Calculated properties

| formula | space group | method | remark | result | measured |
|---|---|---|---|---|---|
| yellow-phase cesium tin iodide | Pnma | HSE06, corrected for spin-orbit coupling | - | calculated minimum vertical gap between the valence and conduction bands 2.63 eV | - |
| NaV₂O₄ | C2/c | r²SCAN+U | - | V/N 11.9 A^3/atom | volume 11.58 Å³/atom (293 K, diffraction) |
| seligmannite (PbCuAsS₃) | - | r²SCAN+D3 | of the electrons alone, at long wavelengths | refractive index 2.96; optical birefringence 0.0969 | - |
| rhodium(III) oxide | R3̄c | vdW-DF2 | - | V/N 11.7 A^3/atom | - |
| Ca12Al14O33 | I-4 | r²SCANh | the highest polar mode's | TO phonon wavenumber at the Brillouin zone centre 943 cm-1 | - |
| euclase (BeAlSiO₄(OH)) | - | rev-vdW-DF2 | - | V/N 8.8 A^3/atom | volume 8.67 Å³/atom (diffraction) |
| Ta4AlC3 | P63/mmc | B3LYP | - | ΔHf -0.54 eV atom⁻¹ | - |
| 1T-zirconium diselenide | P3̄m1 | r²SCAN+D3 | - | highest zone-centre mode frequency (LO/TO splitting included) 265 cm-1 | - |